At the DFT-r2SCAN level, L12 LuAl3(221) shows a surface energy of 1.4 J/m².

At the r2SCAN+rVV10 level, cubic LiAg2Al in #225 shows a volume of 15 Å³ per atom. In experiments on it, the volume is 15.74 Å³/atom (diffraction).

At the DFT-r2SCAN level, hexagonal Zr2BS in #194 shows a volume of 17 Å³ per atom.

According to DFT-r2SCAN, the (011) surface of orthorhombic PtSi in Pnma has a surface energy of 1.2 J/m².

According to DFT-r2SCAN, tetragonal Sc2SnO2 in #139 has a bulk modulus of 80 GPa.

According to DFT-r2SCAN, the (10-12) surface of BaAgBi in P63/mmc has a work function of 3.4 eV.

According to r2SCAN+rVV10, tetragonal KTlGeTe5 in #140 has a net magnetic moment of 0.0 μB per atom.

According to r2SCAN+rVV10, the (0001) surface of SiAs2Te4 in R-3m has an ionization potential of 4.5 eV.